Calculated properties

Compound & Space group & Case & Functional & Remark & Result & measured \\
\hline
monoclinic NiWO4 & - & -0.75% equibiaxial strain in (010) & HSE & not the ground state & largest spin moment on one atom 1.752 μB; energy relative to the unstrained cell 1.116 meV/atom; mean in-plane stress, positive in tension -2.223 GPa & unstrained NiWO4 (P2/c): ordered moment 2.25 μB (single crystal, for Ni, single-crystal neutron diffraction) \\
LaNbSe4 & I41/a & - & MACE-MPA-0 (machine-learned potential) & without LO-TO splitting & highest zone-center phonon frequency 241 cm-1 & - \\
Cs2AgRhF6 & Fm-3m & - & GGA-PBEsol & - & lowest optical phonon at the zone centre (negative if imaginary) 67.12 cm⁻¹; birefringence (extraordinary less ordinary index) 0.000 & - \\
BiSBr & P21/m & - & evGW@r²SCAN & - & calculated smallest direct gap 3.132 eV & BiSBr (Pnma): smallest direct gap 2.25 eV (nanostructure, optical absorption) \\
CaB2S4 & Cccm & - & LDA & doubtful & hole mass (harmonic mean over directions) 0.591 m_e & - \\
Zr2Ti2CoIrSi4 & C222 & - & MACE-MPA-0 (machine-learned potential) & without LO-TO splitting & highest zone-center phonon frequency 468 cm-1 & - \\
RbTlSb2S4 & C2 & - & GGA-PBEsol & - & mean electron effective mass 0.64 m_e & - \\
GePb2Si2C4Sn & P1 & - & OFR2 & - & volume 16 Å³/atom & - \\
HfZrTaCu & I4/mmm & - & PET-OMat-S (machine-learned potential) & - & shear modulus (Hill average) 54.98 GPa; Young's modulus (Hill average) 144.3 GPa; highest zone-centre vibration of the computed cell 194.2 cm⁻¹; Poisson's ratio (Hill average) 0.313; longitudinal speed of sound in a polycrystal 4.227 km/s; transverse speed of sound in a polycrystal 2.207 km/s & - \\
LaLuP2 & R-3m & - & PET-OMAD-S (machine-learned potential) & without LO-TO splitting & highest zone-center phonon frequency 262 cm-1 & - \\
CsKPdC2 & P3m1 & - & MACE-MPA-0 (machine-learned potential) & - & volume 27 Å³/atom & - \\
MgSiO3 & R32 & at 4 GPa & LMBJ & - & calculated band gap 7.3 eV & MgSiO3 (enstatite, Pbca) at ambient pressure: band gap 8.8 eV (300 K, normal-incidence specular reflectance) \\
Zn4SeS2Te & I-4 & -2% equibiaxial strain in (100) & GGA-PBEsol & - & volume 22 Å³/atom & - \\
CdCo2O3 & P3m1 & - & TM & not the ground state & net magnetic moment 1.0 μB/atom & - \\
Zr2TiHfO8 & Imm2 & - & GGA-PBEsol & - & elastic Debye temperature 579.0 K & - \\
ZnB2O4 & C2/c & - & PBEsol+U & - & mean electron effective mass 0.55 m_e & - \\
TiIr3O8 & R-3 & - & LDA & - & calculated band gap 0.0 eV & - \\
PdTeSe & P21/m & - & optB86b-vdW & - & calculated band gap 0.0 eV & - \\
TaNb2Ru & F-43m & - & rMS-RPBEl & - & density of states within about 0.2 eV of the Fermi level 0.604 states/eV per atom; mean Fermi velocity 5.022 10⁵ m/s & - \\
MgPt2In & I4/mmm & - & SevenNet-l3i5 (machine-learned potential) & - & bulk modulus 147 GPa & - \\
BiTaO4 & C2/c & - & HSE & - & calculated band gap 4.2 eV & BiTaO4 (P-1): band gap 3.06 eV (powder, UV-vis diffuse reflectance) \\
PbHg4S4Se & R3m & on the lattice of CdHg4S4Se & PET-OMAD-S (machine-learned potential) & without LO-TO splitting & highest zone-center phonon frequency 279 cm-1 & - \\
TiPtCuZn & I-4m2 & - & mBEEF & doubtful: it includes the strain energy of another functional's geometry & formation energy -0.6 eV/atom & - \\
BaAu5 & F-43m & - & PET-MAD-S 1.6 (machine-learned potential) & - & formation energy -0.4 eV/atom & - \\